Simulation summary

When SiO2 (space group Ama2) is calculated with HSE06, the volume is 16 Å3/atom. Experiment gives SiO2 (P3121) a volume of 12.56 Å³/atom (diffraction).

We ran PET-MAD-S 1.6 (machine-learned potential) on ScPdPtSn (space group F-43m) and found that its volume is 18 Å3/atom.

We ran MACE-MPA-0 (machine-learned potential) on VRh3 (space group No. 221) (+1.5% [111] uniaxial strain) and found that its volume is 14 Å3/atom. When unstrained VRh3 (Pm-3m) is measured, the volume is 13.55 Å³/atom (diffraction).

When Rh2In3 (space group No. 164) (at 4 GPa) is calculated with PBEsol, the volume is 18 Å3/atom.

When Cs2AuI (space group No. 123) is calculated with r2SCAN+D3(BJ), the volume is 43 Å3/atom.

When HfSn2S4Se2 (space group No. 8) ((001)-plane biaxial strain: -1.2%) is calculated with HSE06+D3(BJ), the volume is 22 Å3/atom.

When TiAl2Si (space group Cmcm) is calculated with r²SCAN, the volume is 15 Å3/atom.

We ran r²SCAN on Mg2Ge3 (space group No. 58) and found that its volume is 21 Å3/atom.

We ran r2SCAN+D3(BJ) on half-Heusler LiAlGe and found that its volume is 18 Å3/atom. As measured, it has a volume of 17.81 Å³/atom (293 K, diffraction).

When WGe (space group No. 129) is calculated with HSE06, the volume is 15 Å3/atom.

We ran HSE06 on Ga2B4As3Sb3 (space group No. 156) and found that its volume is 19 Å3/atom.

We ran r2SCAN+rVV10 on aluminum monotelluride (space group No. 160) (at 8 GPa) and found that its volume is 26 Å3/atom.

We ran LDA on MgNi2Sb (space group No. 225) and found that its volume is 14 Å3/atom. Measurements on it find a volume of 13.84 Å³/atom (diffraction).

We ran HSE06 on SrNbNO2 (space group No. 99) and found that its volume is 14 Å3/atom.

When Ag2TlBiCl6 (space group No. 146) ((0001)-plane biaxial strain: +1%) is calculated with r²SCAN, the volume is 28 Å3/atom.

We ran HSE06 on PdNiGe (space group No. 129) and found that its volume is 13 Å3/atom.

We ran optB88-vdW on Ba2CaF6 (space group No. 71) and found that its volume is 18 Å3/atom.

We ran r²SCAN on Co2B (space group I4/mcm) (at 8 GPa) and found that its volume is 8 Å3/atom. As measured, Co2B (I4/mcm) at ambient pressure has a volume of 8.85 Å³/atom (diffraction).

We ran r²SCAN on LiCu3TiS4 (space group No. 215) and found that its volume is 18 Å3/atom.

We ran HSE06 on VMnRu2 (space group No. 123) and found that its volume is 14 Å3/atom.

When Hg4Se2STe (space group Amm2) is calculated with r²SCAN, the volume is 30 Å3/atom.

When CuPt4 (space group No. 87) ((001)-plane biaxial strain: +1.6%) is calculated with r2SCAN-L, the volume is 15 Å3/atom.

We ran HSE06 on ZrPt3Si2 (space group No. 191) and found that its volume is 16 Å3/atom.

When In2AlAs2Sb (space group No. 119) (at 6 GPa) is calculated with PBEsol, the volume is 26 Å3/atom.

We ran PBEsol on FrAu3S2 (space group No. 12) and found that its volume is 29 Å3/atom.

We ran r2SCAN+D3(BJ)-ATM+SOC on HfZnIn2 (space group No. 12) and found that its volume is 19 Å3/atom.

We ran SevenNet-l3i5 (machine-learned potential) on Ba3SrCa2F6 (space group C2/m) (remark: doubtful: it relaxed to a cell whose proportions differ from the given one's by over 8%) and found that its volume is 29 Å3/atom.

When Li2GeSe2Te (space group No. 44) ((001)-plane biaxial strain: +1.5%) is calculated with PBEsol, the volume is 25 Å3/atom.

When In2GaAlP4 (space group No. 156) (at 8 GPa) is calculated with r2SCAN+rVV10, the volume is 21 Å3/atom.

We ran PBEsol on Sr2Ca4TeSe4S (space group C2) and found that its volume is 27 Å3/atom.

When YTiNb2Ge2 (space group P4mm) is calculated with PET-MAD-S 1.6 (machine-learned potential), the volume is 19 Å3/atom.

When Si4C3Ge (space group I-42m) (+0.8% uniaxial strain along [001]) is calculated with PET-OMAD-S (machine-learned potential), the volume is 13 Å3/atom.